Simulation summary

Ga₂BaSiS₆ (space group P1)
functional: HSE
theoretical band gap: 3.90 eV
experiment: Ga2BaSiS6 (trigonal, R3): band gap 3.75 eV

HgZn2SeS2 (space group Cmc21)
functional: G0W0 with spin-orbit coupling
theoretical band gap: 2.05 eV

BeY₂O₄ (space group Pnma)
functional: HSE
theoretical band gap: 5.80 eV

Sn₃BaS₄ (space group R-3m)
functional: HSE
theoretical band gap: 0.56 eV

Mg₃K₄H₁₀ (space group I4/mmm)
functional: HSE
theoretical band gap: 4.17 eV

ilmenite-type SnTiO₃ (space group R-3)
functional: HSE06+D3
theoretical band gap: 1.72 eV
experiment: band gap 1.82 eV (powder, diffuse reflectance)

LuGa (space group Cmcm)
functional: r²SCAN
theoretical band gap: 0.00 eV

Li2B2S5 (space group Cmcm)
functional: HSE
theoretical band gap: 3.45 eV